CsBi4Te6 (caesium bismuth telluride) (#12), +2% biaxial strain in the (100) plane by HSE06 → mean atomic volume 39.0 Å^3/atom; vs experimental value: unstrained CsBi4Te6 (C2/m): volume = 36.49 Å³/atom (293 K, diffraction)
PtCoW2 (#47) by r²SCAN → mean atomic volume 14.4 Å^3/atom
Mg2Cd3ZnO6 (P2/m), -0.5% uniaxial strain along [010] by r²SCAN → mean atomic volume 11.9 Å^3/atom
ordered Sn0.5Ge0.5Pb2 (#8), -1% uniaxial strain along [010] by r²SCAN → mean atomic volume 37.2 Å^3/atom
Pd3In7 (Im-3m) by r²SCAN → mean atomic volume 21.5 Å^3/atom
Bi3Sc4Se (#65), at 1.5 GPa by PET-OMAD-S (machine-learned potential) → mean atomic volume 24.0 Å^3/atom
CrPdP (P-62m), spins parallel by r²SCAN → mean atomic volume 14.2 Å^3/atom
ordered K0.5Na0.5NbO3 (#8) by LDA (remark: doubtful) → mean atomic volume 12.3 Å^3/atom
Al10MgO16 (#160), -1.6% uniaxial strain along [1-100] by PET-OMAD-S (machine-learned potential) → mean atomic volume 9.3 Å^3/atom
Mo3HfSe2Te6 (#156), +1.2% uniaxial strain along [0001] by rev-vdW-DF2 → mean atomic volume 25.5 Å^3/atom
Pb4CdSe5 (#139) by LDA → mean atomic volume 26.5 Å^3/atom
ordered RbKAgAs0.5P0.5 (#1) by PBEsol → mean atomic volume 29.5 Å^3/atom
CrUBa2O6 (#225) by r²SCAN → mean atomic volume 14.4 Å^3/atom
Pt2TiS3Se3 (#8) by rev-vdW-DF2 → mean atomic volume 20.5 Å^3/atom
ZrAs2O6F2 (P-3m1) by r2SCAN+D3(BJ) → mean atomic volume 14.5 Å^3/atom
Au9In3Bi2Sb (R3), at 8 GPa by r²SCAN → mean atomic volume 21.1 Å^3/atom
ordered Cs2KSb0.5P0.5 (#187) by HSE06 → mean atomic volume 47.0 Å^3/atom
ordered In0.5Al0.5P0.25As0.75 (#65) by PBEsol → mean atomic volume 20.0 Å^3/atom
GeSiC (#164), -2.4% biaxial strain in the (0001) plane by r2SCAN+rVV10 → mean atomic volume 14.1 Å^3/atom
InPd5Sc4 (#123) by PBEsol → mean atomic volume 17.4 Å^3/atom
W3V2Nb3 (#71) by PET-MAD-S 1.6 (machine-learned potential) → mean atomic volume 16.3 Å^3/atom
ScInS2 (P63/mmc), +0.5% biaxial strain in the (10-10) plane by HSE06 → mean atomic volume 22.8 Å^3/atom
AgCoTi (#107), at 7.5 GPa by MACE-MPA-0 (machine-learned potential) → mean atomic volume 14.1 Å^3/atom
MoNbN2 (#166), at 9 GPa by r²SCAN → mean atomic volume 10.2 Å^3/atom
Li2CdSiS2Te2 (C2) by PBEsol → mean atomic volume 24.4 Å^3/atom
ordered Hf0.5Zr0.5Fe2 (#216) by PBEsol → mean atomic volume 13.7 Å^3/atom
GaBN2 (#115), +1% uniaxial strain along [110] by PET-MAD-S 1.6+D3(BJ) (machine-learned potential) → mean atomic volume 8.3 Å^3/atom
TaSc2PO8 (#65), at 6 GPa by PBEsol → mean atomic volume 10.3 Å^3/atom
ordered CuAl0.25Ga0.75Te2 (#1) by PET-OMAD-S+D3(BJ) (machine-learned potential) → mean atomic volume 25.1 Å^3/atom
NbTa2Te4 (#6) by PBEsol → mean atomic volume 25.0 Å^3/atom
GdH3 (gadolinium(III) hydride) (#194), +2% biaxial strain in the (0001) plane by mBEEF → mean atomic volume 10.5 Å^3/atom; vs experimental value: unstrained GdH3 (P-3c1): volume = 10.13 Å³/atom (diffraction)
NbAu2Se (#166) by PBEsol → mean atomic volume 20.1 Å^3/atom